According to SG4, LaSc2In3 (P4/mmm) has a density of states within about 0.4 eV of the Fermi energy of 0.752 states/eV per atom.
According to SevenNet-0 (machine-learned potential), HgCd4Se2Te3 (R3m) has a bulk modulus B of 36 GPa.
At the r2SCAN+D4 level, ZnCdO2 (P4/mmm) shows a computed band gap E_g of 0.00 eV.
At the DFT-HSE06 level, Sr2LaRu3O9 (P-3m1) shows an atomic volume of 12.2 Å³ per atom.
At the DFT-PBEsol level, LaIrGe2Si (I4mm) shows a formation energy from the elements of -0.80 eV per atom.
At the EAM (force field) level, ZrNi5 (Cmmm) (+0.8% uniaxial deformation along [010]) shows a softest optical mode frequency at q = 0 (negative if unstable) of 129.2 cm-1.
At the r2SCAN+rVV10 level, Mn6N (P-31m) (biaxially strained by -1.6% in the (0001) plane) shows a density of states within about 0.2 eV of the Fermi energy of 0.995 states/eV per atom, a strain energy of 8.820 meV/atom and a mean in-plane stress (negative in compression) of -9.284 GPa.
According to DFT-PBEsol, PdPt7Ge2 (Cm) has a bulk modulus B of 223 GPa.
At the PET-OMat-S+D3(BJ) (machine-learned potential) level, Mo3SSe4Te (Cm) (biaxially strained by -1.2% in the (100) plane) (remark: without LO-TO splitting) shows a highest phonon wavenumber at q = 0 (without LO–TO splitting) of 402 cm-1.
At the DFT (LDA) level, PbSiAs2 (I-42d) (remark: without LO-TO splitting) shows a highest phonon wavenumber at q = 0 (without LO–TO splitting) of 405 cm-1.
According to DFT-r2SCAN, SrMg2InSn (I4mm) has a unit-cell parameter a of 4.708 angstrom, a c-axis lattice parameter of 12.60 angstrom, a mass per unit volume of 4.395 g/cm³ and a ⟨d_NN⟩ of 3.023 angstrom.
According to DFT-HSE06, rock-salt CaO (Fm-3m) (+0.8% biaxial strain in the (111) plane) has a computed band gap E_g of 5.23 eV. In the lab, unstrained CaO (Fm-3m) shows a band gap of 6.9 eV (direct, from optical data).
At the DFT-PBEsol level, ScNbSe4 (C2/m) shows a softest optical mode frequency at q = 0 (negative if unstable) of -61.44 cm-1.
According to DFT-HSE06, magnesium boron nitride (Mg3BN3) (P4/mmm) (P = 12 GPa) has an atomic volume of 9.8 Å³ per atom. Experiment gives Mg3BN3 (P63/mmc) at ambient pressure a volume of 12.46 Å³/atom (diffraction).
According to DFT-PBEsol, PdInNiSn2 (P3m1) (fixed PdAuNiSn2 cell) has a computed band gap E_g of 0.00 eV.
According to DFT-r2SCAN, Cs2Cu2Cl2IBr (Amm2) has an atomic volume of 32.0 Å³ per atom.